First-principles data

Ga4N3P (space group R3m, no. 160) by r2SCAN → a 3.335 Å, c 33.23 Å, theoretical density 5.479 g/cm3, average nearest-neighbor distance 1.991 Å, smallest interatomic separation 1.942 Å
MgLaAu4Zn2 (space group R-3m, no. 166), Mg-site Li, 1 in 4 by HSE06 → density of electronic states g(E) within roughly 0.4 eV on either side of the Fermi level 0.373 states/eV per atom
BaAu2SnSe3S (space group P1, no. 1) by PET-OMat-S (machine-learned potential) → V/N 30.0 Å³ per atom
D022 Pd3In, In-site vanadium, 1 in 8 by HSE06 (remark: doubtful) → total spin magnetic moment of the cell 2.582 μB
Si5C3 (space group P3m1, no. 156), neutral Li interstitial defect, 32-atom cell, Si-rich by LDA (remark: doubtful: it includes the strain energy of another functional's geometry) → defect formation enthalpy ΔH_f 0.33 eV
HfPd2Ag (space group P4/mmm, no. 123), neutral vacant Ag site, 32-atom cell, from the pure elements by HSE06 (remark: doubtful: it includes the strain energy of another functional's geometry) → defect formation enthalpy ΔH_f 1.05 eV
La3PtTe2(100) surface (space group I4/mmm, no. 139), 6.7 Å film by PBEsol → specific surface energy 0.84 J/m²
BaCaZnAs2(110) surface (space group Cmc2_1, no. 36), 8.4 Å film by PBEsol → valence band maximum below the vacuum level 3.09 eV
MgSc3In2(110) surface (space group P4/mmm, no. 123), 10.0 Å film by r2SCAN → average nearest-neighbor distance 3.030 Å, slab thickness between the outermost nuclei 8.011 Å, smallest interatomic separation 2.984 Å
ordered In0.2Ga0.8P (space group R3m, no. 160), neutral vacant P site (site 5 of 5), 30-atom cell, from the pure elements by HSE06 (remark: doubtful: it includes the strain energy of another functional's geometry) → defect formation enthalpy ΔH_f 3.65 eV
Cu3PSe4 (copper selenophosphate) (space group Pmn2_1, no. 31), Cu-site B (site 2 of 2), 8.33% B by r²SCAN0 (remark: doubtful) → theoretical widest gap in the density of states around E_F 0.902 eV, theoretical occupied-unoccupied gap 0.902 eV; vs experiment: undoped Cu3PSe4 (Pmn21): band gap 1.35 eV (optical band gap)
YZrN2 (space group P4/mmm, no. 123), Y-site Ti, 1 in 8 by r²SCAN+SOC → energy of substitution 0.49 eV